Simulation summary

In2Ga2SbAs2P [Pmm2]
functional: PET-OMat-S (machine-learned potential)
remark: without LO-TO splitting
highest-frequency Γ mode without LO–TO splitting: 300 cm⁻¹

Ti3AlN [Pm-3m], at 1.5 GPa
functional: GGA-PBEsol
remark: without LO-TO splitting
highest-frequency Γ mode without LO–TO splitting: 659 cm⁻¹

fluorite-type PtIn2, +2% biaxial strain in the (001) plane, other dimensions held
functional: r²SCAN
remark: without LO-TO splitting
highest-frequency Γ mode without LO–TO splitting: 131 cm⁻¹

B3 AlSb
functional: PBE+D3(BJ)
remark: without LO-TO splitting
highest-frequency Γ mode without LO–TO splitting: 316 cm⁻¹
expt.: highest zone-centre phonon 319 cm⁻¹ (infrared reststrahlen reflectivity)

rutile SnO2 [P42/mnm], -2% biaxial strain in the (110) plane
functional: DFT-LDA
remark: without LO-TO splitting
highest-frequency Γ mode without LO–TO splitting: 793 cm⁻¹
expt.: unstrained SnO2 (rutile, P42/mnm): highest zone-centre phonon 782 cm⁻¹ (single crystal, B2g, Raman active)

GaAlP2 [P-4m2], +1% biaxial strain in the (001) plane, other dimensions held
functional: GGA-PBE
remark: without LO-TO splitting
highest-frequency Γ mode without LO–TO splitting: 413 cm⁻¹

Ga2SeS [P-3m1]
functional: PBE+D3(BJ)
remark: without LO-TO splitting
highest-frequency Γ mode without LO–TO splitting: 336 cm⁻¹
expt.: GaSe0.5S0.5 (alloy, layered hexagonal, P63/mmc): highest zone-centre phonon 340 cm⁻¹ (Raman spectroscopy)

Cu3TeS3Cl [R3m], +0.8% biaxial strain in the (0001) plane
functional: SevenNet-0 (machine-learned potential)
remark: without LO-TO splitting
highest-frequency Γ mode without LO–TO splitting: 310 cm⁻¹
expt.: unstrained Cu3TeS3Cl (R3m): highest zone-centre phonon 359 cm⁻¹ (powder, Raman)

GeSi3 [P2/m], -0.5% uniaxial strain along [100]
functional: GGA-PBE
remark: without LO-TO splitting
highest-frequency Γ mode without LO–TO splitting: 489 cm⁻¹
expt.: Si0.75Ge0.25 (diamond-type random alloy, Fd-3m): highest zone-centre phonon 502 cm⁻¹ (film, 300 K, Raman scattering)

Cd4Mn2Se3Te3 [Pm]
functional: PET-OMat-S+D3(BJ) (machine-learned potential)
remark: without LO-TO splitting
highest-frequency Γ mode without LO–TO splitting: 215 cm⁻¹

NaP [P4/mmm]
functional: MACE-MPA-0 (machine-learned potential)
remark: without LO-TO splitting
highest-frequency Γ mode without LO–TO splitting: 198 cm⁻¹

HfCr2N3 [I4/mmm]
functional: PET-OMat-S (machine-learned potential)
remark: without LO-TO splitting
highest-frequency Γ mode without LO–TO splitting: 624 cm⁻¹